r2SCAN meta-GGA run on AgAl3As2Te2 (P-4m2), +1.6% biaxial strain in the (100) plane finished: calculated minimum direct band gap = 1.166 eV
WC run on Hf4Nb4NiPd3 (I4mm) (remark: doubtful: it includes the strain energy of another functional's geometry) finished: HfNbPd–HfNbNi mixing energy (P4/nmm endmembers as reference) = 9.239 meV/atom
MS-PBEl run on CeCuAl3 (Fmm2) finished: mean density of states in a window of roughly ±0.4 eV centred on E_F = 1.038 states/eV per atom, spin polarization around the Fermi energy = 69.34 %, largest atomic spin magnetic moment = 0.732 Bohr magnetons; vs expt.: CeCuAl3 (I4mm): ordered moment 0.28 μB (for Ce, the largest in an amplitude-modulated structure, below 2.7 K, by neutron diffraction, on a single crystal)
HSE06 hybrid DFT run on In2PbCl6 (R3) finished: calculated minimum direct band gap = 3.974 eV, direction-averaged hole mass m_h (harmonic mean) = 2.219 mₑ
r2SCAN meta-GGA run on BeZnTe2 (Pmc2_1) finished: formation enthalpy = -0.5 eV atom⁻¹
DFT (PBEsol) run on InAlSb2 (R3m), uniaxially strained by +1.6% along [11-20] finished: E_strain = 1.625 meV/atom, uniaxial tensile stress (negative in compression) = 1.016 GPa
MS1 run on CdHg4Te5 (R3m) finished: formation enthalpy = -0.3 eV atom⁻¹
PET-OMAD-S+D3(BJ) (machine-learned potential) run on Cs2SnClBr5 (I4mm), in the Cs2GeClBr5 lattice finished: lowest zone-center optical phonon frequency (negative if imaginary) = 43.67 cm^-1
r2SCAN meta-GGA run on Ta4Rh (I4/m) finished: mean density of states in a window of roughly ±0.2 eV centred on E_F = 0.640 states/eV per atom
GFN1-xTB (tight binding) run on In3Al2P3As2 (Imm2), biaxial ε_∥ = -2%, (001) plane (remark: without LO-TO splitting) finished: highest optical phonon frequency at Γ = 405 cm^-1
DFT (PBEsol) run on TiCr2 (Fd-3m), +1% uniaxial strain along [111], other dimensions held (remark: without LO-TO splitting) finished: highest optical phonon frequency at Γ = 416 cm^-1
DFT (PBEsol) run on Ga2AlPAs2 (P3m1) (remark: doubtful) finished: relative permittivity ε_r (electronic contribution, averaged over directions) = 11.69, directionally averaged long-wavelength refractive index = 3.418